Crystal; Symmetry; Case; Theory; Remark; Computed band gap [eV]; experiment
LiTbW₂O₈; #3; -; HSE06 hybrid DFT; 4f levels left out; 4.98; -
K₂Hf(BO₃)₂; #164; -; HSE06 hybrid DFT; -; 5.77; -
NaGe2N3; Cmc21; -; GW (G₀W₀@r2SCAN); -; 4.39; -
SnS2O6F2; P21/c; -; HSE06 hybrid DFT; -; 5.62; -
Ac₂ZnO₄; #64; -; HSE06 hybrid DFT; -; 2.75; -
alpha-ZrI2; P21/m; -; HSE06 hybrid DFT; -; 0.65; band gap 0.1 eV (α (β-MoTe2 type), approximate, electrical)
Bi₂S₂IBr; #13; -; HSE06+D3; -; 1.76; -
Li₂SnI₆; #162; -; HSE06 hybrid DFT; -; 1.40; -
Lu₂MoO₆; #15; -; r2SCAN meta-GGA; -; 2.05; -
HfMo₃N₄; #164; -; GGA-PBE; -; 0.00; -
Pb2GeF8; C2/m; -; HSE06 hybrid DFT; -; 6.00; -
2H-molybdenum diselenide; -; -; HSE06 hybrid DFT; -; 1.38; band gap 1.1 eV (2H, indirect)
Al₂TeS₄; #12; -; HSE06 hybrid DFT; -; 2.27; -
NaTaOCl₄; #5; -; HSE06 hybrid DFT; -; 4.04; -
Tl3(BH4)Cl2; Amm2; -; vdW-DF-cx; -; 2.40; -
KSnSb; #186; -; HSE06 hybrid DFT; -; 0.72; band gap 0.54 eV (powder, diffuse reflectance)
Bi₂Se₃ (bismuth selenide); #71; -; r2SCAN+rVV10; -; 0.54; Bi2Se3 (layered, ambient-pressure phase, R-3m): band gap 0.16 eV (optical)
Cs₂AgGeBr₄Cl₂; #164; -; r2SCAN+rVV10; -; 0.00; -
NaAg₂SbO₄; #13; -; HSE06 hybrid DFT; -; 1.97; -
TlAuCl4; C2/c; -; HSE06 hybrid DFT; -; 1.92; -
BaCaTi₂O₆; #26; -; r2SCAN+rVV10; -; 2.69; -
orthorhombic barium orthosilicate; #62; start: r²SCAN; GW (G₀W₀@r2SCAN); -; 7.47; -
Li₂SbAsTe₄; #166; -; HSE06 hybrid DFT; -; 0.93; -
Na₃In(PO₄)₂; #14; -; HSE06 hybrid DFT; -; 5.51; -